TiCoCuAl (space group Pmmm) / PBEsol+DMFT / calculated electronic band gap 0.00 eV
Sn5SrTe6 (space group C2/m) / r2SCAN / wavenumber of the lowest-lying optical phonon at the Brillouin zone centre (negative if imaginary) -38.95 cm^-1
MgZnSeTe (space group I212121), at 8 GPa / PBEsol / wavenumber of the lowest-lying optical phonon at the Brillouin zone centre (negative if imaginary) 27.14 cm^-1
germanium carbide (GeC) (space group P42/mnm) / BLYP / ε∞ (isotropic average) 8.059 / long-wavelength refractive index n∞ averaged over polarisation directions 2.839 / birefringence Δn (ne − no) -0.085
Be2S3SeZn2 (space group Pm) / AM05 / hole eff. mass (directional harmonic avg.) 0.492 m_e
TiTa2Ru5Al2 (space group P4/mmm) / LDA / atomic volume 14.1 A^3/atom
RuTa2 (space group I4/mmm) / r2SCAN / ΘD (elastic) 304.8 K
Cu2NiSiS3Te (space group Cm) / r2SCAN / crystal density 4.748 g/cm³ / mean nearest-neighbour (NN) spacing 2.248 Å / cell parameter a 7.580 Å / lattice parameter b 7.630 Å / cell parameter along the c axis 6.464 Å / conventional unit-cell parameter β 125.0 °
AgBaCuGeS3Se (space group P1), constrained to the SrCuAgGeS3Se lattice / PBEsol / wavenumber of the lowest-lying optical phonon at the Brillouin zone centre (negative if imaginary) 12.47 cm^-1
Ni2PtSi (space group I4/mcm) / HSE06 / calculated electronic band gap 0.00 eV
AuKTe (space group F-43m) / optB88-vdW / atomic volume 30.6 A^3/atom; vs observed: AuKTe (P63/mmc): volume 30.36 Å³/atom (diffraction)
germanium dichloride (GeCl2) (space group Pnma) / LDA / E_f -0.91 eV atom⁻¹
Li2RaSe4Si (space group I-42m) / PET-MAD-S 1.6 (machine-learned potential) (remark: without LO-TO splitting) / highest optical phonon frequency at Γ 408 cm^-1
B4Nb3 (space group Immm) / HSE06 (remark: without LO-TO splitting) / highest optical phonon frequency at Γ 767 cm^-1
AlInLi2Se4 (space group I-42m) / mBEEF (remark: doubtful: it includes the strain energy of another functional's geometry) / E_f -1.12 eV atom⁻¹
Cd6S5Se (space group R3m) / PBEsol / electron effective mass 0.10 m_e